Computed values

PBEsol run on M-Nb2O5 (space group I4/mmm) finished: volume = 14.1 A^3/atom [expt.: volume = 14.29 Å³/atom (diffraction)]
SevenNet-0 (machine-learned potential) run on LiAuH2 (space group R-3m) finished: volume = 10.1 A^3/atom